DFT results

cubic cadmium monosulfide (#216) | PBE | energy of formation -0.64 eV/atom; vs experiment: formation enthalpy = -148 kJ/mol (give or take 0.022, at 298 K, by oxide melt solution calorimetry)
Ge2Si5C (#82) | PET-OMat-S (machine-learned potential) | energy of formation 0.10 eV/atom
yttrium scandium aluminum nitride Y2Sc2AlN5 (#160) | PET-OMat-S (machine-learned potential) | energy of formation -1.63 eV/atom
alpha-germanium(II) selenide (#62) | PET-MAD-S 1.6 (machine-learned potential) (remark: doubtful: it includes the strain energy of another functional's geometry) | energy of formation -0.18 eV/atom; vs experiment: formation enthalpy = -50.3 kJ/mol (298.15 K)
MgTiNi2Bi2 intermetallic (#160) | PBE | energy of formation -0.17 eV/atom
scandium aluminum gallium nitride Sc3AlGa2N6 (#12) | RPBE (remark: doubtful: it includes the strain energy of another functional's geometry) | energy of formation -1.10 eV/atom
ScBN2 (#31) | LDA | energy of formation -1.62 eV/atom
tin platinum sulfide SnPtS4 (#12) | rSCAN (remark: doubtful: it includes the strain energy of another functional's geometry) | energy of formation -0.48 eV/atom
antifluorite dipotassium monoxide | r2SCAN+D3(BJ)-ATM | energy of formation -1.22 eV/atom; vs experiment: formation enthalpy = -86.4 kcal/mol (anti-fluorite, 298 K)
MgZnSc3AlO8 (R3m) | PBE (remark: doubtful: it includes the strain energy of another functional's geometry) | energy of formation -2.98 eV/atom
GeCrTe3 (R-3) | r2SCAN+rVV10 (remark: doubtful: it includes the strain energy of another functional's geometry) | energy of formation -0.28 eV/atom
Ba2CaHf2ZrO9 (#38) | PBEsol | energy of formation -3.59 eV/atom
Sn2S3Se, sheet | PBE (remark: doubtful: it includes the strain energy of another functional's geometry) | energy of formation -0.27 eV/atom
Al3As2Bi (I-4m2) | LAK (remark: doubtful: it includes the strain energy of another functional's geometry) | energy of formation -0.29 eV/atom
scandium gallium nitride Sc3Ga2N5 (#12) | LDA | energy of formation -1.48 eV/atom
Al2GaBAs4 (#111) | PBEsol | energy of formation -0.18 eV/atom
ilmenite-type LiNbO3 (R-3) | LAK | energy of formation -2.74 eV/atom; vs experiment: LiNbO3 (R3c): formation enthalpy = -1338 kJ/mol
tungsten molybdenum carbide WMoC2 (#164) | PBEsol (remark: doubtful: it includes the strain energy of another functional's geometry) | energy of formation -0.05 eV/atom
scheelite-type zirconium orthogermanate | PBE (remark: doubtful: it includes the strain energy of another functional's geometry) | energy of formation -2.52 eV/atom
Cd3Te2Se (Cm) | r2SCAN | energy of formation -0.62 eV/atom
Sn3GeSi2N8 (#6) | PBEsol | energy of formation -0.15 eV/atom
orthorhombic beta-lithium aluminium oxide | r2SCAN+rVV10 (remark: doubtful: it includes the strain energy of another functional's geometry) | energy of formation -3.04 eV/atom; vs experiment: LiAlO2 (γ, P41212): formation enthalpy = -1188.7 kJ/mol, or -3.0799 eV/atom (298.15 K, solution calorimetry)
CsRbSb2O6 (Fm-3m) | BLYP | energy of formation -1.18 eV/atom
LaCeNi5Cu5 (Amm2) | SevenNet-0 (machine-learned potential) | energy of formation -0.25 eV/atom
barium strontium zirconium oxide BaSrZr2O6 (#25) | PBEsol | energy of formation -3.39 eV/atom
Ti2TaNbSi2Ge2 (#25) | PW91 (remark: doubtful: it includes the strain energy of another functional's geometry) | energy of formation -0.36 eV/atom
tungsten molybdenum oxide WMoO6 (#31) | PBE (remark: doubtful: it includes the strain energy of another functional's geometry) | energy of formation -2.01 eV/atom
Li3AgC2O6 (#1) | PBE (remark: doubtful: it includes the strain energy of another functional's geometry) | energy of formation -1.57 eV/atom
Mg4Ag3Au intermetallic (#229) | LDA | energy of formation -0.37 eV/atom
strontium titanium tin oxide Sr2TiSnO6 (#225) | PBE (remark: doubtful: it includes the strain energy of another functional's geometry) | energy of formation -2.57 eV/atom
NiS2O8 (#146) | PBEsol | energy of formation -1.05 eV/atom
tantalum tungsten selenide TaWSe4 (#12) | LDA (remark: doubtful: it includes the strain energy of another functional's geometry) | energy of formation -0.66 eV/atom